rock-salt TlBr (Fm-3m), +2.4% uniaxial strain along [001] by PBEsol -> volumetric mass density 6.574 g cm⁻³, average distance from each atom to its closest neighbor 3.270 Å, d_min(Tl–first shell) 3.270 Å, longest center-to-vertex distance in the Tl coordination polyhedron 3.358 Å, average lateral strain -0.299 %; vs measured: unstrained TlBr (Pm-3m): density = 7.56 g/cm³ (300 K)
trirutile-type Li2TiF6, -3% biaxial strain in the (001) plane by PBEsol -> theoretical energy band gap 4.60 eV
Au3CdPb (P3m1, #156), -1.5% uniaxial strain along [11-20] by PBEsol -> volume 21.5 Å3/atom
InN by PET-OMAD-S (machine-learned potential) -> polycrystalline shear modulus in the Voigt-Reuss-Hill approximation 48.49 GPa, VRH-averaged elastic modulus E 129.3 GPa, C11 198.3 GPa, C12 102.5 GPa, C13 86.65 GPa, C33 214.1 GPa; vs measured: C12 = 104 GPa (298 K); InN (P63mc): C11 = 225 GPa (film, grazing-incidence inelastic x-ray scattering), C13 = 108 GPa (film, grazing-incidence inelastic x-ray scattering), C33 = 265 GPa (film, grazing-incidence inelastic x-ray scattering)
MnFeGe2 (P2_1, #4) by PBE -> d_min(Mn–first shell) 2.413 Å, longest center-to-vertex distance in the Mn coordination polyhedron 2.905 Å
Ga7Te10 (R32, #155), at 2 GPa by HSE06@PBE -> theoretical smallest valence-to-conduction band gap at the same k-point 1.602 eV
Cr3MoO12 (P4mm, #99) by PBEsol -> volume 13.8 Å3/atom
ZrMoO5 (I4mm, #107) by LAK (remark: doubtful) -> conduction-band effective mass 0.49 mₑ